Computed values

Task: estimate the r²SCAN+rVV10 result for Br4FeLi [I-4, #82] (remark: doubtful: it relaxed to a cell whose proportions differ from the given one's by over 8%).
Answer: formation energy -1.23 eV/atom

Q: What does HSE06 give for AgSbSe2S [Cmc21]?
A: The calculated band gap is 0.19 eV.

Q: What does AM05 give for Ag2LuBiTe4 [P2/m]?
A: The volume is 27.8 Å³/atom.

Q: What does MACE-MPA-0 (machine-learned potential) give for rhombohedral BiFeO3 [R3c]?
A: The volume is 13.1 Å³/atom.
In experiments on it, the volume is 12.46 Å³/atom (298 K, diffraction).

Task: estimate the PET-OMAD-S (machine-learned potential) result for Pd7Zn [Fm-3m, #225].
Answer: lowest optical phonon at the zone centre (negative if imaginary) 84.55 cm⁻¹

Q: What does HISS give for GeNi2 [Pmmn, #59]?
A: The density of states within about 0.2 eV of the Fermi level is 0.213 states/eV per atom.

Task: estimate the evGW0@PBEsol result for Ga2O3 [Pbcn] (+2% uniaxial strain along [001]).
Answer: calculated smallest direct gap 4.506 eV
Measurements on unstrained Ga2O3 (β, C2/m) find a smallest direct gap of 4.9 eV (ARPES).

Q: What does r²SCAN+rVV10 give for ordered Mg0.5Hg0.5Te [P-4m2, #115]?
A: The volume is 34.1 Å³/atom.

Q: What does MACE-MPA-0 (machine-learned potential) give for AgInSe2 [R-3m, #166] (+1.5% (11-20) biaxial strain)?
A: The volume is 23.5 Å³/atom.
In the lab, unstrained AgInSe2 (I-42d) shows a volume of 27.00 Å³/atom (diffraction).

Task: estimate the r²SCAN+rVV10 result for F6GaInSn [P3, #143] (remark: doubtful; without LO-TO splitting).
Answer: highest zone-center phonon frequency 535 cm-1

Task: estimate the MACE-MPA-0 (machine-learned potential) result for Cu2S3Si [Imm2, #44] ((010)-plane biaxial strain: -2.25%, cell clamped out of plane).
Answer: energy relative to the unstrained cell 10.69 meV/atom and mean in-plane stress, positive in tension -4.536 GPa

Task: estimate the r2SCAN result for Al5Rh [I4/mcm, #140].
Answer: volume 16.4 Å³/atom

Task: estimate the PBE0 result for BaLaNaS3 [Cmcm, #63].
Answer: highest zone-centre vibration of the computed cell 303.8 cm⁻¹

Q: What does r2SCAN give for rhombohedral CNi3 (+2% (10-10) biaxial strain)?
A: The lowest optical phonon at the zone centre (negative if imaginary) is 127.4 cm⁻¹.

Task: estimate the TASK result for InIrS [Pmn21, #31].
Answer: mean electron effective mass 1.48 m_e

Q: What does EAM (force field) give for AgNi4 [R-3m, #166]?
A: The lowest optical phonon at the zone centre (negative if imaginary) is 48.62 cm⁻¹.